How well do first-principles methods describe kappa-Al2O3?

Volume: measured: 9.03 Å³/atom (diffraction) | calculated: CHGNet 0.3.0 (machine-learned potential) 9.28 Å³/atom; r2SCAN+D3(BJ)-ATM 8.925 Å³/atom; DFT (PBE) 9.258 Å³/atom; PET-MAD-S 1.6 (machine-learned potential) 8.994 Å³/atom; HSE06 hybrid DFT 8.95 Å³/atom; rigid-ion Morse (force field) 8.673 Å³/atom; MACE-MPA-0 (machine-learned potential) 9.264 Å³/atom; PET-OMat-S (machine-learned potential) 9.254 Å³/atom; r2SCAN meta-GGA 8.98 Å³/atom; DFT (PBEsol) 9.043 Å³/atom; PET-OMat-S+D3(BJ) (machine-learned potential) 9.081 Å³/atom
Formation energy: measured: -397 kcal/mol, or -3.44 eV/atom (formation enthalpy, κ, 298 K); -1666.5 kJ/mol, or -3.4544 eV/atom (formation enthalpy, κ, 298 K) | calculated: the RPA on formation and cohesion (on r2SCAN's orbitals) -3.38 eV/atom; DFT (PBE) -3.004 eV/atom; HSE06 hybrid DFT -3.129 eV/atom; DFT (PBEsol) -3.062 eV/atom; MACE-MPA-0 (machine-learned potential) -3.154 eV/atom; r2SCAN meta-GGA -3.284 eV/atom
Density: measured: 3.72 g/cm³ (κ) | calculated: DFT (PBE) 3.658 g/cm³; r2SCAN meta-GGA 3.77 g/cm³; DFT (PBEsol) 3.74 g/cm³; HSE06 hybrid DFT 3.78 g/cm³